GGA-PBE run on Cd5S3SeTe (R3m), (11-20) surface, 6.4 Å film finished: ionization potential = 5.60 eV
GGA-PBEsol run on In3AlGa2P6 (P31m), substitutional Si impurity at the In site (Si_In), 1 in 9 finished: theoretical widest gap in the density of states around EF = 1.088 eV, theoretical energy gap between occupied and unoccupied states = 0.000 eV
MACE-MPA-0 (machine-learned potential) run on MgPtO2 (R-3m), substitutional Al impurity at the Pt site (Al_Pt), 1 in 7 finished: energy of substitution = -3.56 eV
GGA-PBE run on MgSnGeO5 (Amm2) finished: average volume per atom = 12.3 A^3/atom
PBE+D3(BJ) run on Zn6P3Br2Cl (P31m) finished: average volume per atom = 23.0 A^3/atom
GGA-PBEsol run on PbSi5Ge6 (P3m1), substitutional Ga impurity at the Si site (Ga_Si) (site 3 of 5), 20% Ga finished: density of states within about 0.4 eV of the Fermi energy = 0.167 states/eV per atom
MS2 run on Sc3Al (P63/mmc), substitutional Y impurity at the Sc site (Y_Sc), 16.7% Y finished: density of states within about 0.4 eV of the Fermi energy = 1.227 states/eV per atom
mBJ run on Sn2S3Se (Imm2), neutral S vacancy defect (Vac_S) (site 2 of 3), 24-atom cell finished: theoretical widest gap in the density of states around EF = 0.901 eV, theoretical energy gap between occupied and unoccupied states = 0.901 eV
GGA-PBEsol run on zinc-blende ZnS (F-43m), neutral Zn vacancy, 32-atom cell, S-rich finished: energy of formation = 2.43 eV
GGA-PBE run on Ge5Si3C2 (Cm), (010) surface, 5.5 Å film finished: mean nearest-neighbour (NN) spacing = 2.090 Å, height difference between the highest and lowest nuclei in the film = 4.902 Å, shortest interatomic distance = 1.525 Å
r²SCAN run on rock-salt PbTe (Fm-3m), In substituting for Pb, 1 in 16 (remark: doubtful) finished: net μ_spin per cell = 0.472 μ_B, largest local spin magnetic moment μ_spin = 0.095 μ_B
r²SCAN run on tetrataenite (NiFe), (101) slab, 10.1 Å film finished: magnetic moment per atom = 1.79 μB per atom
DFT-LDA run on ZrTiO4 (Pc) finished: shortest interatomic distance = 1.823 Å
GGA-PBEsol run on Fe2PtPd (Pmmm) finished: average volume per atom = 13.3 A^3/atom
optB86b-vdW run on W2SeTe3 (Pm), Nb substituting for W (site 2 of 4), 25% Nb finished: density of states within about 0.4 eV of the Fermi energy = 0.356 states/eV per atom
EAM (force field) run on PtNiCu2 (C2/m) finished: G_Hill = 60.95 GPa, VRH Young's modulus = 164.2 GPa, polycrystalline Poisson's ratio ν (Hill average) = 0.347, isotropic aggregate VP = 4.387 km s⁻¹, polycrystalline shear wave velocity = 2.125 km s⁻¹, ΘD (elastic) = 313.1 K
RPBE run on AlCu (R-3m) finished: density of states within about 0.2 eV of the Fermi energy = 0.308 states/eV per atom, Fermi-surface average of vF = 9.578 10⁵ m/s
GGA-PBEsol run on Cs2AgInBrCl5 (I4mm) finished: theoretical energy gap = 0.59 eV
GGA-PBEsol run on BaIn2Al2 (Imm2), (010) slab, 4.7 Å film finished: mean nearest-neighbour (NN) spacing = 2.897 Å, height difference between the highest and lowest nuclei in the film = 2.813 Å, shortest interatomic distance = 2.624 Å
PET-MAD-S 1.6 (machine-learned potential) run on Ru2GeSi (P21) finished: G_Hill = 68.84 GPa, VRH Young's modulus = 180.0 GPa
GGA-PBEsol run on Al2Cl5F (I4/mmm) finished: formation enthalpy = -1.61 eV per atom
SevenNet-0 (machine-learned potential) run on B1 PbSe, (110) slab, 11.0 Å film finished: surface energy γ = 0.33 J m-2
MACE-MPA-0 (machine-learned potential) run on In4GaSb5 (I-4m2) finished: bulk modulus B0 = 42 GPa
GGA-PBEsol run on BiSb3Te6, ultrathin sheet finished: ionization potential = 5.06 eV
GGA-PBEsol run on InGaN2 (P3m1), (11-20) slab, 10.1 Å film finished: theoretical Eg (direct) = 0.766 eV; vs observed: In0.5Ga0.5N (alloy, wurtzite, P63mc): band gap 1.75 eV (film, 295 K, optical absorption)
DFT-LDA run on SiGe3O8 (P3m1) (remark: doubtful: the cell and its end members may not have kept one structure) finished: enthalpy of mixing ΔH_mix from the P63/mmc end members SiO2 and GeO2 = 8.981 meV per atom
r²SCAN+rVV10 run on pyrochlore Y2Mn2O7, neutral Mn vacancy defect (Vac_Mn), 44-atom cell, from the pure elements finished: energy of formation = 12.47 eV
GGA-PBE run on layered hexagonal AlN (P63/mmc), (11-20) slab, 13.2 Å film finished: ionization potential = 4.67 eV; vs observed: AlN (P63mc): ionisation energy 9.5 eV (air-exposed epitaxial film, unchanged after sputter and anneal, synchrotron ARUPS)
GGA-PBE run on Co2Ni3Si10 (C2/m), neutral native Si interstitial (Si_i), 45-atom cell, from the pure elements finished: energy of formation = 3.72 eV
GGA-PBE run on 6R-CaSi2 (R-3m), (11-20) slab, 3.9 Å film finished: work function φ = 3.60 eV
WC run on Li3Ag (P63/mmc), (0001) slab, 4.6 Å film finished: density of states within about 0.2 eV of the Fermi energy = 0.482 states/eV per atom
GGA-PBE run on trigonal LiNbO3, neutral Li-on-Nb antisite defect (Li_Nb), 40-atom cell finished: net μ_spin per cell = 4 μ_B, largest local spin magnetic moment μ_spin = 0.787 μ_B